crystal & space group & case & experimental value & method & remark & result \\
\hline
NaSnP & P6$_{3}$mc, #186 & - & - & PBEsol & - & wavenumber of the lowest-lying optical phonon at the Brillouin zone centre (negative if imaginary) 35.66 cm-1 \\
MgZnO$_{2}$ & P3m1, #156 & - & - & PET-OMat-S+D3(BJ) (machine-learned potential) & - & V/N 12.0 A^3/atom \\
In$_{2}$GaAl$_{3}$N$_{6}$ & P3m1, #156 & at 2.5 GPa & - & PBE & doubtful & ε(0) 10.7 \\
HfTa$_{4}$C$_{5}$ (tetratantalum hafnium pentacarbide) & C2/m, #12 & - & - & MS2 & doubtful: it includes the strain energy of another functional's geometry & E$_{f}$ -0.69 eV atom⁻¹ \\
delafossite InCuO$_{2}$ & R$\bar{3}$m, #166 & at 1.5 GPa & - & HSE06 & - & calculated VBM–CBM gap 1.72 eV \\
TiPt$_{7}$Si$_{8}$ & Pm, #6 & - & - & r²SCAN & doubtful: a label or description may not fit the structure that was computed & length of lattice vector a 8.243 angstrom; unit-cell parameter c 8.248 angstrom \\
zinc-blende hafnium carbide & - & +1.5% uniaxial strain along [001] & - & PET-OMat-S+D3(BJ) (machine-learned potential) & - & V/N 15.7 A^3/atom \\
ScIn2GaN4 & P3m1 & at 7.5 GPa & - & PBE & - & length of lattice vector a 3.418 angstrom; unit-cell parameter c 11.02 angstrom; ρ 5.963 g/cm^3; average nearest-neighbor distance 2.043 angstrom; minimum distance from Ga to its nearest neighbors 1.926 angstrom; maximum first-shell bond length around gallium 2.046 angstrom \\
Ba2TaTiO6 & Fm-3m & - & - & TPSS & doubtful: it includes the strain energy of another functional's geometry & E$_{f}$ -3.13 eV atom⁻¹ \\
CrMnO4 & Cmmm & at 10 GPa & Mn0.5Cr0.5O2 (alloy, orthorhombically distorted rutile, CaCl2 type, Pnnm) at ambient pressure: saturation moment per atom = 0.107 μB & LDA & - & net magnetic moment μ 0.13 μB per atom \\
CoAl$_{2}$ & Cmmm, #65 & at 10 GPa & - & PBE & - & V/N 12.1 A^3/atom \\
AlBAs$_{2}$ & P$\bar{4}$m2, #115 & - & - & revPBE & - & V/N 18.8 A^3/atom \\
InGa$_{4}$AlP$_{6}$ & P3m1, #156 & - & - & r²SCAN & - & V/N 21.2 A^3/atom \\
RuCuCo & P3m1, #156 & - & - & MACE-MPA-0 (machine-learned potential) & - & shear modulus (VRH average) 91.13 GPa; Hill Young's modulus E$_{H}$ 236.5 GPa; elastic stiffness c11 352.8 GPa; elastic stiffness c12 142.9 GPa; elastic stiffness c13 107.7 GPa; elastic stiffness c33 334.1 GPa \\
wurtzite cadmium telluride & P6$_{3}$mc, #186 & +3% biaxial strain in the (0001) plane & - & Stillinger-Weber (force field) & - & E(ε) − E(0) 10.63 meV per atom; average in-plane stress (σ$_{xx}$ + σ$_{yy}$)/2 (tensile > 0) 1.599 GPa \\
Bi$_{2}$MnFeO$_{6}$ & R3, #146 & +3% biaxial strain in the (0001) plane & - & PBEsol & - & mean density of states in a window of roughly ±0.2 eV centred on E$_{F}$ 0.374 states/eV per atom; spin polarisation near the Fermi level -92.09 %; maximum local spin moment 3.481 Bohr magnetons; average in-plane stress (σ$_{xx}$ + σ$_{yy}$)/2 (tensile > 0) 7.269 GPa \\
Ta5NbN6 & R3 & at 12 GPa & - & PBEsol & - & length of lattice vector a 5.311 angstrom; unit-cell parameter c 18.07 angstrom; ρ 12.21 g/cm^3; average nearest-neighbor distance 1.947 angstrom; minimum distance from N to its nearest neighbors 1.945 angstrom; maximum first-shell bond length around nitrogen 2.084 angstrom \\
GaAl$_{5}$P$_{3}$As$_{3}$ & P3m1, #156 & +2% biaxial strain in the (0001) plane, other dimensions held & - & r2SCAN+rVV10 & - & calculated VBM–CBM gap 1.69 eV \\
CeOCl & P4/nmm & - & volume = 19.08 Å³/atom (diffraction) & MACE-MPA-0 (machine-learned potential) & - & V/N 18.8 A^3/atom \\
trigonal tellurium & - & - & - & r2SCAN+D3(BJ) & - & wavenumber of the lowest-lying optical phonon at the Brillouin zone centre (negative if imaginary) 88.34 cm-1 \\
Mn$_{11}$HgO$_{16}$ & C2, #5 & - & - & r²SCAN & - & maximum local spin moment 4.440 Bohr magnetons \\
AlGaAs$_{2}$ & P$\bar{3}$m1, #164 & - & - & LDA & - & calculated VBM–CBM gap 0.00 eV \\
Ti$_{3}$Co$_{3}$Ge$_{2}$Si & P$\bar{6}$2m, #189 & - & - & PET-OMat-S (machine-learned potential) & - & bulk modulus K 168 GPa \\
LaTaO$_{4}$ (lanthanum tantalate) & P$\bar{4}$m2, #115 & - & LaTaO4 (Cmc21): volume = 13.70 Å³/atom (diffraction) & r²SCAN & - & V/N 12.5 A^3/atom \\
WMo4 & Fmmm & -1% biaxial strain in the (001) plane & - & PBE & - & V/N 15.7 A^3/atom \\
B1 lithium fluoride & - & - & band gap = 13.6 eV (direct, at zone centre) & GW (G0W0@PBE) & - & calculated VBM–CBM gap 13.73 eV \\
Nb$_{4}$CO$_{3}$ & Pmmm, #47 & - & - & SevenNet-0 (machine-learned potential) & - & wavenumber of the lowest-lying optical phonon at the Brillouin zone centre (negative if imaginary) -230.6 cm-1 \\
Ga7N4P3 & R3m & +2% uniaxial strain along [0001] & - & PET-OMAD-S (machine-learned potential) & - & V/N 14.9 A^3/atom \\
HgZnGaSb$_{2}$ & P2/m, #10 & - & - & PBE & - & minimum distance from Ga to its nearest neighbors 3.070 angstrom; maximum first-shell bond length around gallium 3.171 angstrom \\
MgSiV$_{2}$O$_{8}$ & Amm2, #38 & - & - & PBE & - & V/N 11.5 A^3/atom \\
TiV$_{2}$WN$_{4}$ & Pmm2, #25 & +0.8% biaxial strain in the (001) plane & - & GFN1-xTB (tight binding) & - & V/N 8.2 A^3/atom \\
NbPt2Se6 & C2/m & - & - & LDA & - & calculated VBM–CBM gap 0.00 eV \\